Calculated properties

formula & symmetry & case & theory & remark & result & measured \\
\hline
TaGe (tantalum germanide) & I4$_{1}$md & - & HSE12s & - & lowest zone-centre optic mode frequency (negative when imaginary) 88.91 1/cm & - \\
ordered In$_{0.75}$Al$_{0.25}$As$_{0.25}$Sb$_{0.75}$ & R3m & - & HISS & - & theoretical smallest direct gap 0.511 eV; directional harmonic mean hole mass ⟨1/m$_{h}$*⟩⁻¹ 0.114 mₑ & - \\
Co$_{2}$C (dicobalt carbide) & Pnnm & - & r²SCAN & without LO-TO splitting & highest Γ-point phonon frequency 686 1/cm & - \\
HfMo2CN2 & I4mm & - & HSE06 & - & V/N 10.9 Å³/atom & - \\
Al$_{4}$Se$_{3}$O$_{2}$ & C2/m & - & PET-MAD-S 1.6 (machine-learned potential) & - & compression modulus 69 GPa & - \\
ordered Sr$_{0.5}$Ca$_{1.5}$Bi$_{3}$ & C2 & - & GGA-PBEsol & - & N(E) within ~0.4 eV of E$_{F}$ 0.422 states/eV per atom; modulus of rigidity (Hill average) 16.11 GPa; Young's modulus (Voigt–Reuss–Hill average) 42.68 GPa; maximum zone-centre phonon frequency ω$_{max}$ of the modelled cell 172.7 1/cm; energy relative to the composition-weighted average of Ca$_{2}$Bi$_{3}$ and Sr$_{2}$Bi$_{3}$ in their Immm forms 3.557 meV per atom; isotropic Poisson ratio (VRH) 0.325 & - \\
HfPd$_{2}$P$_{2}$ (hafnium palladium phosphide) & P$\bar{3}$m1 & - & HSEsol & - & theoretical electronic band gap 0.00 eV & - \\
LaCoAl$_{5}$ intermetallic & P4/mmm & at 6 GPa & GGA-PBEsol & - & N(E) within ~0.2 eV of E$_{F}$ 0.264 states/eV per atom & - \\
TaMoPt$_{2}$ intermetallic & Pmmm & - & MS2 & - & N(E) within ~0.2 eV of E$_{F}$ 0.721 states/eV per atom; average Fermi velocity 3.778 10⁵ m/s & - \\
SrPdTe & F-43m & - & rVV10 & - & V/N 28.3 Å³/atom & - \\
In$_{3}$P$_{2}$Sb & I$\bar{4}$m2 & - & PET-OMAD-S (machine-learned potential) & - & lowest zone-centre optic mode frequency (negative when imaginary) 43.88 1/cm; mean phonon thermal conductivity κ$_{ph}$ at a temperature of 300 K 11.40 W/mK; lattice thermal conductivity perpendicular to the c axis at 300 K 13.11 W/mK; orientation-averaged phonon thermal conductivity at 300 K for isotopically pure material 11.45 W/mK & - \\
ZrPtS$_{2}$Se$_{2}$ & P3m1 & - & LDA & - & V/N 20.4 Å³/atom & - \\
InAl$_{2}$PAs$_{2}$ & Immm & - & r²SCAN & - & lowest zone-centre optic mode frequency (negative when imaginary) 86.62 1/cm & - \\
AuPt$_{2}$Zn intermetallic & P4/mmm & - & optB88-vdW & - & V/N 15.9 Å³/atom & - \\
Ca3Al2Se6 & R3 & - & optB86b-vdW & - & average electron effective mass 0.28 mₑ & - \\
TiPtAl intermetallic & P6$_{3}$/mmc & +1.2% uniaxial strain along [11-20] & r²SCAN & without LO-TO splitting & highest Γ-point phonon frequency 342 1/cm & - \\
InAlO$_{3}$ (indium aluminum oxide) & C2/m & - & rVV10 & - & theoretical electronic band gap 1.56 eV & - \\
AlB2-type molybdenum diboride & - & - & r²SCAN & - & V/N 8.7 Å³/atom & volume = 8.36 Å³/atom (diffraction) \\
CdAl$_{4}$As$_{4}$S & R3m & -1% biaxial strain in the (10-10) plane & GGA-PBEsol & - & V/N 22.8 Å³/atom & - \\
La$_{3}$NOSeS & Cm & - & r²SCAN+D3(BJ)-ATM & doubtful: it includes the strain energy of another functional's geometry & energy relative to the composition-weighted average of La$_{3}$NOS$_{2}$ and La$_{3}$NOSe$_{2}$ in their C2/m forms 4.905 meV per atom & - \\
Li$_{3}$AgCl$_{4}$ (lithium silver chloride) & R3m & +2% biaxial strain in the (0001) plane & GW (G0W0 from HSE06) & - & theoretical electronic band gap 5.54 eV & - \\
Nb$_{6}$CN$_{5}$ & P$\bar{3}$m1 & - & PET-OMat-S (machine-learned potential) & - & modulus of rigidity (Hill average) 118.0 GPa; Young's modulus (Voigt–Reuss–Hill average) 310.2 GPa; elastic stiffness coefficient c$_{11}$ 408.7 GPa; elastic stiffness coefficient c$_{12}$ 197.8 GPa; elastic stiffness coefficient c$_{13}$ 219.3 GPa; elastic stiffness coefficient c$_{33}$ 410.7 GPa & - \\
CdAg$_{2}$ZrS$_{4}$ (cadmium silver zirconium sulfide) & I$\bar{4}$ & - & HSE06 & - & average electron effective mass 0.64 mₑ & - \\
Ba2TlTaO6 & Fm-3m & -1.6% uniaxial strain along [001] & HSE06 & - & theoretical density 8.497 g/cm^3; nearest-neighbor distance averaged over all atoms 2.192 Å; minimum first-shell coordination distance d$_{min}$ of O 1.966 Å; distance from O to its farthest first-shell neighbor 2.244 Å; average strain perpendicular to the loading direction 0.523 % & - \\
ordered In$_{0.2}$Ga$_{0.8}$As & I$\bar{4}$m2 & - & r²SCAN & - & lowest zone-centre optic mode frequency (negative when imaginary) 51.80 1/cm; mean phonon thermal conductivity κ$_{ph}$ at a temperature of 300 K 21.32 W/mK; lattice thermal conductivity perpendicular to the c axis at 300 K 24.84 W/mK; orientation-averaged phonon thermal conductivity at 300 K for isotopically pure material 21.61 W/mK & - \\
TiPtS$_{3}$Te & P3m1 & - & HSE06+D3(BJ) & - & N(E) within ~0.2 eV of E$_{F}$ 0.198 states/eV per atom; modulus of rigidity (Hill average) 31.68 GPa; Young's modulus (Voigt–Reuss–Hill average) 78.59 GPa; elastic stiffness coefficient c$_{11}$ 140.1 GPa; elastic stiffness coefficient c$_{12}$ 39.42 GPa; elastic stiffness coefficient c$_{13}$ 26.62 GPa & - \\
Os2B3 & P63/mmc & - & mBEEF & - & N(E) within ~0.2 eV of E$_{F}$ 0.182 states/eV per atom & - \\
KMg$_{4}$SbBi$_{2}$ & P4/mmm & +1.6% uniaxial strain along [001] & WC & without LO-TO splitting & highest Γ-point phonon frequency 261 1/cm & - \\
BaPt4Cd & F-43m & +2% biaxial strain in the (001) plane, other dimensions held & r²SCAN+SOC & - & N(E) within ~0.2 eV of E$_{F}$ 0.768 states/eV per atom; strain energy per atom 13.60 meV per atom; average in-plane stress (tensile positive) 5.287 GPa & - \\
MgZnY intermetallic & P$\bar{6}$2m & - & revTPSS & - & theoretical electronic band gap 0.00 eV & - \\
BeAl$_{2}$Te$_{3}$Se & P1 & -3% uniaxial strain along [100] & r²SCAN & - & distance from Te to its farthest first-shell neighbor 2.643 Å; average strain perpendicular to the loading direction 1.034 % & - \\
TiPt$_{6}$Si$_{4}$ (titanium platinum silicide) & P$\bar{6}$m2 & - & r²SCAN+SOC & - & V/N 15.0 Å³/atom & - \\